Computed values

At the HSEsol level, In3Sc2Y3N8 (Cm) shows a calculated bandgap energy of 2.15 eV. At the DFT-LDA level, VS2 (P-3m1) (+2.4% (0001) biaxial strain) (remark: without LO-TO splitting) shows a maximum zone-center phonon frequency (no LO-TO splitting) of 424 cm⁻¹. Measurements on unstrained VS2 (P-3m1) find a highest zone-centre phonon of 390 cm⁻¹ (powder, 5 K, far-infrared absorption in a CsI pellet). At the DFT (PBE) level, Ge3As4 (Fd-3m) shows an electronic density of states near the Fermi level (within about 0.4 eV) of 0.576 states/eV per atom. At the DFT (PBE) level, alpha-AlLiO2 (R-3m) (under uniaxial strain of +0.8% in the [1-100] direction) shows a strain energy of 0.563 meV per atom and a stress along the uniaxial loading direction (positive for tension) of 2.741 GPa. According to PBE0@PBE, Ga2AlSb3 (Imm2) (at 1.5 GPa) has a calculated bandgap energy of 1.64 eV. According to PBE+D3(BJ), 2H-SiC has a V/N of 10.4 A^3/atom. Experimentally, it has a volume of 10.34 Å³/atom (diffraction). At the PBE+D3(BJ) level, MgGeO3 (P4mm) (P = 0.5 GPa) shows a ΔV/V0 of -0.473 %. According to DFT-LDA, CoSe (P6_3/mmc) (under uniaxial strain of +0.5% in the [0001] direction) (remark: doubtful) has a Fermi-surface average of vF of 3.240 10⁵ m/s.